According to RPBE, Ni2HfMnO6 (R3, No. 146) (remark: not the ground state) has a largest atomic spin magnetic moment of 2.870 μB.
At the PBE+U level, Rb6FeNiO5 (Cm, No. 8) shows a largest atomic spin magnetic moment of 3.650 μB.
According to DFT-r2SCAN, Li2CoTiO4 (C2/m, No. 12) has a largest atomic spin magnetic moment of 2.554 μB.
According to DFT-r2SCAN, PbCoF5 (P21/c, No. 14) has a largest atomic spin magnetic moment of 3.200 μB.
According to PBE+U, EuSr2I6 (C2/c, No. 15) has a largest atomic spin magnetic moment of 6.750 μB.
At the PBE+U level, SrNi3Cr4O12 (Im-3, No. 204) shows a largest atomic spin magnetic moment of 2.240 μB.
According to DFT (LDA), PbMnI4 (R-3m, No. 166) (+0.5% biaxial strain parallel to (0001)) has a largest atomic spin magnetic moment of 4.770 μB.
Experiment gives unstrained FeI3O9 (P63) an ordered moment of 4.08 μB (for Fe, 1.6 K, neutron powder diffraction). At the DFT-PBE level, FeI3O9 (P63, No. 173) (uniaxially strained by +2.4% along [0001]) (remark: not the ground state; doubtful) shows a largest atomic spin magnetic moment of 3.973 μB and a strain energy per atom of 0.344 meV/atom.
At the DFT-PBEsol level, Cu2CoAl (P3m1, No. 156) (with the lattice vectors of Ir2CoAl) (remark: doubtful) shows a largest atomic spin magnetic moment of 1.228 μB.
According to DFT-r2SCAN, MoCrSi2 (P21, No. 4) (-0.8% biaxial strain parallel to (001)) (remark: doubtful) has a largest atomic spin magnetic moment of 1.844 μB.
Experiment gives unstrained NaMnAs (tetragonal Cu2Sb-type, P4/nmm) an ordered moment of 4 μB (powder, for Mn, neutron diffraction). According to DFT-PBEsol, NaMnAs (P4/nmm) (+1.2% biaxial strain in the (110) plane) has a largest atomic spin magnetic moment of 3.350 μB, a strain energy per atom of 1.379 meV/atom and a mean biaxial stress (tension positive) of 1.026 GPa.
At the DFT-r2SCAN level, LiSrV2F11 (I4/m) shows a largest atomic spin magnetic moment of 1.010 μB.